Computed values

Calculations on trigonal Te (space group P3121) with PBE+SOC yield a volume of 35.3 Å³/atom. When it is measured, the volume is 33.77 Å³/atom (diffraction).